Crystal & Space group & System & lab value & Functional & Remark & Result \\
\hline
Hf3VRh4 & I4/mmm & - & - & HSE06 hybrid DFT & - & magnetic moment per atom 0.36 Bohr magnetons per atom \\
Bi2SSe2 & C2/m & at 0.5 GPa & - & evGW@r2SCAN & - & calculated Eg 1.51 eV \\
Cs5AuO2Te & P4/mmm & under uniaxial strain of +1.5% in the [001] direction & - & SCAN+rVV10 & - & median photon energy of the optical transitions 6.016 eV \\
RuCu2Al4 & Cmmm & - & - & HSEsol & - & D(E) averaged from about 0.2 eV below to about 0.2 eV above EF 0.216 states/eV per atom; Voigt-Reuss-Hill Poisson ratio ν_VRH 0.237; longitudinal acoustic velocity (polycrystalline average) 6.892 km s⁻¹; vt (polycrystal) 4.046 km s⁻¹; Debye temperature from elastic constants 552.9 K \\
TaAlGe & I4mm & on the lattice of WAlGe & - & PBEsol+SOC & - & D(E) averaged from about 0.2 eV below to about 0.2 eV above EF 0.767 states/eV per atom; Fermi velocity averaged over the Fermi surface 3.512 10⁵ m/s \\
Lu4AuCu2Ga & R-3m & - & - & HSEsol & - & D(E) averaged from about 0.2 eV below to about 0.2 eV above EF 0.530 states/eV per atom \\
WPtNi2Al4 & R3m & - & - & SevenNet-0 (machine-learned potential) & - & incompressibility 153 GPa \\
TiNbPt3Al3 & Pmm2 & - & - & r2SCAN meta-GGA & - & D(E) averaged from about 0.2 eV below to about 0.2 eV above EF 0.570 states/eV per atom \\
Al8P5As3 & Amm2 & lattice parameters set to Al8P5Sb3 values & - & DD-r2SCANH & - & calculated Eg 2.48 eV \\
CoNi2Al8 & P-1 & lattice parameters set to CoNi2Sn8 values & - & r2SCAN meta-GGA & - & D(E) averaged from about 0.4 eV below to about 0.4 eV above EF 0.558 states/eV per atom; G_VRH 17.23 GPa; E_Hill 40.34 GPa; Voigt-Reuss-Hill Poisson ratio ν_VRH 0.170; longitudinal acoustic velocity (polycrystalline average) 3.990 km s⁻¹; vt (polycrystal) 2.515 km s⁻¹ \\
TiVCr2N4 & P2/m & - & - & MACE-MPA-0 (machine-learned potential) & - & volume per atom 8.7 Å³/atom \\
Hf6Al2PN & C2/m & - & - & r2SCAN+SOC & doubtful: it includes the strain energy of another functional's geometry & formation enthalpy -0.88 eV/atom \\
Cd3ZnS2Te2 & Pmm2 & - & - & DFT (PBEsol) & - & vt (polycrystal) 1.782 km s⁻¹; Debye temperature from elastic constants 197.3 K \\
TiZrVTe6 & Cm & - & - & r2SCAN+rVV10 & - & average distance from the Ti site to its 6 nearest neighbors 2.769 Å \\
RuSe4 & C2/m & -1.5% biaxial strain in the (001) plane & - & r2SCAN+rVV10 & - & lattice parameter a 11.59 Å; cell length b 3.734 Å; cell length c 4.942 Å; ρ 6.647 g/cm³; mean NN distance 2.420 Å; min. Se–1NN distance 2.404 Å \\
Pd5AuBi & P4/mmm & - & - & r2SCAN meta-GGA & - & volume per atom 17.7 Å³/atom \\
4H-SnS2 & P63mc & at 6 GPa & SnS2 (CdI2 type, P-3m1) at ambient pressure: smallest direct gap 2.88 eV (single crystal, forbidden direct transitions, optical absorption) & DD-RSH-CAM & - & calculated smallest direct gap 2.280 eV; median photon energy of the optical transitions 6.406 eV \\
SiO2 & I4_1/amd & - & SiO2 (amorphous): electron mass 0.5 m_e (film, tunnelling effective mass, thermally grown thin oxide, Fowler-Nordheim tunnelling) & DFT-LDA & - & electron effective mass 0.43 m0 \\
COSe & R3m & under biaxial strain of +4.5% in the (10-10) plane & - & r2SCAN+D3(BJ) & without LO-TO splitting & maximum zone-center phonon frequency (no LO-TO splitting) 2014 cm⁻¹ \\
Lu2MoO6 & I-42m & - & - & HSE06 hybrid DFT & - & lattice parameter a 4.031 Å; cell length c 15.16 Å; ρ 7.306 g/cm³; mean NN distance 1.971 Å \\
CO2 & P42/mnm & at 1.5 GPa & CO2 (Pa-3) at ambient pressure: volume 14.82 Å³/atom (150 K, diffraction) & HSE06+D3 & - & volume per atom 13.2 Å³/atom \\
C9H5N & P-1 & under biaxial strain of +0.75% in the (001) plane & - & r2SCAN+rVV10 & doubtful: the cell isn't fully relaxed & harmonic mean of the directional hole effective masses 2.827 m0; ΔE vs. the undeformed cell 0.068 meV atom⁻¹; average in-plane stress (tensile positive) 0.108 GPa \\
Li2InAlSSe3 & P1 & - & - & DFT (PBEsol) & - & volume per atom 23.6 Å³/atom \\
Ni3Ga & I4/mmm & - & - & SOGGA11 & - & Fermi velocity averaged over the Fermi surface 1.580 10⁵ m/s \\
CsBiS2 & R3m & - & - & TM & - & electron effective mass 0.24 m0 \\
CeLi2In & P4/mmm & - & - & DFT (PBEsol) & - & formation enthalpy -0.02 eV/atom \\
Ba2ZnP2 & Cmc2_1 & - & - & r2SCAN meta-GGA & - & volume per atom 30.1 Å³/atom \\
Ni3CuIn2 & P3m1 & - & - & SevenNet-0 (machine-learned potential) & - & formation enthalpy 0.18 eV/atom \\
ErPdAs & F-43m & - & - & WC & - & D(E) averaged from about 0.2 eV below to about 0.2 eV above EF 5.894 states/eV per atom; Fermi velocity averaged over the Fermi surface 0.351 10⁵ m/s; spin polarization ratio near the Fermi energy -95.38 %; largest atomic spin magnetic moment 2.606 μB \\
Pd6Si & P4/mmm & - & - & r2SCAN+SOC & - & D(E) averaged from about 0.2 eV below to about 0.2 eV above EF 0.491 states/eV per atom \\
CsRuO3 & R-3m & - & - & DFT-LDA & doubtful: it includes the strain energy of another functional's geometry & formation enthalpy -1.60 eV/atom \\
TiW4 & I4/m & - & - & vdW-DF-cx & - & calculated Eg 0.00 eV \\